compound  symmetry  case  theory  remark  result  measured
CdPb3  Pm-3m  -  DFT-PBEsol  -  highest zone-centre vibration of the computed cell 78.05 cm⁻¹  -
Al1 Ga1 N2  P4/mmm  -  DFT-PBEsol  -  lattice constant a 2.926 Å; lattice constant c 4.142 Å; density 5.840 g/cm³; mean distance to the nearest neighbour 2.069 Å; shortest distance from Ga to its first shell of neighbours 2.069 Å; longest distance from Ga to its first shell of neighbours 2.071 Å  -
Ca1 Li2 O4 Si1  I-42m  -  LAK  -  calculated band gap 6.34 eV  -
NaCl-type InTe  -  at 4 GPa  DFT (r2SCAN)  -  phonon-limited resistivity at 300 K 15.2 μΩ cm  -
Mo  -  at 7.5 GPa  WC  -  calculated band gap 0.00 eV  Mo (Im-3m) at ambient pressure: band gap = 0 eV (a metal, no gap)
Nowotny–Juza LiZnAs  -  -3% biaxial strain in the (001) plane  PET-OMat-S+D3(BJ) (machine-learned potential)  -  mean lattice thermal conductivity at 300 K 10.28 W/(m K); lattice thermal conductivity across the c axis at 300 K 9.872 W/(m K); lattice thermal conductivity along the c axis at 300 K 11.11 W/(m K); mean lattice thermal conductivity at 300 K with a single isotope of each element 10.57 W/(m K)  -
wurtzite SiGe  -  -  DFT-PBEsol  without LO-TO splitting  top optical phonon 404 cm-1  Si0.5Ge0.5 (diamond-type random alloy, Fd-3m): highest zone-centre phonon = 490 cm⁻¹ (film, 300 K, Raman scattering)
β-cristobalite SiO2  I-42d  -  PET-OMat-S (machine-learned potential)  -  energy relative to the rutile structure -195.2 meV/atom  -